Calculated properties

anatase TiO2 (I41/amd) | HSE06+BSE | Eb (lowest direct exciton): 0.357 eV | photon energy of the first optically allowed exciton resonance: 3.620 eV | index of refraction at 589 nm (excitons included): 2.577; vs measured: refractive index = 2.52 (anatase, mean index); TiO2 (I41/amd): exciton binding = 0.18 eV (for the direct exciton, relative to the direct gap, at 20 K, by photoemission and ellipsometry, on an n-doped single crystal)
CuAu (P-3m1), on the lattice of PtAu | LDA | density of states within about 0.2 eV of the Fermi energy: 0.299 states/eV per atom | Fermi-surface average of vF: 10.93 10⁵ m/s
YRh3B2 (yttrium rhodium boride) (P6/mmm) | PBEsol | density of states within about 0.2 eV of the Fermi energy: 0.383 states/eV per atom | isotropically averaged Drude plasma energy: 4.923 eV | ωp (basal plane): 2.821 eV | Drude plasma energy ħω_p along the c axis: 7.536 eV | ρ × λ (directional average): 12.45 10⁻¹⁶ Ω m² | basal-plane resistivity scaling figure of merit (ρ0λ): 30.81 10⁻¹⁶ Ω m²
MgCuGaSe3 (magnesium copper gallium selenide) (Cm) | HSE06 | computed band gap: 1.4 eV
GaAlB2N4 (R3m), external pressure of 3 GPa | PET-OMAD-S (machine-learned potential) | atomic volume: 8 Å^3/atom
Mg2AlGa3O8 (magnesium aluminum gallium oxide) (Cm) | PBEsol | atomic volume: 9 Å^3/atom
MgCdPb2N4 (magnesium cadmium lead nitride) (I-4) | HSE06 | atomic volume: 16 Å^3/atom
Fr3HBrCl (C2/m) | r²SCAN+D3(BJ)-ATM | mean electronic dielectric constant ε∞: 2.643 | directionally averaged long-wavelength refractive index: 1.626
La-Ru-Zn compound La3RuZn2 (P4/mmm), under biaxial strain of -0.8% in the (001) plane | PBEsol | density of states within about 0.2 eV of the Fermi energy: 1.055 states/eV per atom | elastic strain energy: 0.377 meV per atom | ⟨σ∥⟩ (tension positive): -0.423 GPa
VZr2S3Se3 (P3m1) | PBEsol (remark: doubtful: it includes the strain energy of another functional's geometry) | formation energy: -1.2 eV atom⁻¹
Bi2In2SO5 (P1) | MACE-MPA-0 (machine-learned potential) | formation energy: -1.3 eV atom⁻¹
CdPb3Ga4O10 (cadmium lead gallium oxide) (P1) | SevenNet-0 (machine-learned potential) | lowest zone-center optical phonon frequency (negative if imaginary): 20.16 1/cm
Pb2Ge2STe3 (R3m), +1.2% biaxial strain in the (0001) plane | HSE06 | out-of-plane strain normal to (0001): -1.302 %
NbWTe4 (P2/m) | r²SCAN+rVV10 | lowest zone-center optical phonon frequency (negative if imaginary): -40.90 1/cm
La2Rh2Sb (Immm) | r2SCAN | cell parameter a: 4.605 Å | unit-cell edge length b: 5.920 Å | lattice constant c: 8.547 Å | ρ: 8.630 g/cm³ | mean NN distance: 2.849 Å
Li2AlRhO4 (P2/m) | N12 | mean electronic dielectric constant ε∞: 4.635 | directionally averaged long-wavelength refractive index: 2.153
Ti3S4Se2 (P3m1), at the lattice parameters of Ge3S4Se2 | rVV10 | lowest zone-center optical phonon frequency (negative if imaginary): 22.76 1/cm
KAgCu2Br4 (I222) | r2SCAN (remark: doubtful: two programs disagree under PBEsol) | lattice constant c: 8.190 Å
Au3TaSe4 (gold tantalum selenide) (P-43m) | PBEsol (remark: without LO-TO splitting) | top zone-centre optical mode: 237 1/cm
Pb3Ge3S2Se2Te2 (Cm) | HSE06 | formation energy: -0.3 eV atom⁻¹
WAlS4 (tungsten aluminum sulfide) (Cmmm) | r2SCAN | density of states within about 0.4 eV of the Fermi energy: 0.514 states/eV per atom | maximum zone-centre vibrational frequency of the computational cell: 464.6 1/cm
GaAl3P2Sb2 (R3m) | LDA | formation energy: -0.3 eV atom⁻¹
MgAs2O6 (P-31m) | r²SCAN-L | atomic volume: 10 Å^3/atom
Ti-Ag-Al compound Ti4AgAl3 (I4/mmm) | HSE06 | lowest zone-center optical phonon frequency (negative if imaginary): 127.8 1/cm
FrK2TaO4 (francium potassium tantalum oxide) (I-42m) | r2SCAN | atomic volume: 22 Å^3/atom
B2 CoGa (Pm-3m), [001]–[110] shear strain: +2.25% | SevenNet-l3i5 (machine-learned potential) | elastic strain energy: 1.548 meV per atom | shear stress: 1.848 GPa
CsNaPH (P3m1), external pressure of 3 GPa | HSE06 | computed lowest direct band-gap energy E_dir: 2.506 eV
Sr-Mg-Ta-Pt compound SrMgTaPt2 (I-4m2) | HSE12s | density of states within about 0.2 eV of the Fermi energy: 0.846 states/eV per atom
SrTiF5 (strontium titanium fluoride) (C2/c) | r2SCAN | atomic volume: 17 Å^3/atom
In3Al2PSb4 (R3m) | PET-OMat-S (machine-learned potential) | atomic volume: 32 Å^3/atom
ordered Sc0.5Al0.5N (P4/nmm) | PET-OMAD-S (machine-learned potential) | arithmetic mean of the Voigt and Reuss shear moduli: 173.1 GPa | VRH Young's modulus: 409.2 GPa | elastic tensor component C11: 441.9 GPa | elastic tensor component C12: 43.48 GPa | elastic tensor component C13: 133.3 GPa | elastic tensor component C33: 435.2 GPa
omega-phase Nb | HISS | density of states within about 0.4 eV of the Fermi energy: 0.748 states/eV per atom | maximum zone-centre vibrational frequency of the computational cell: 274.2 1/cm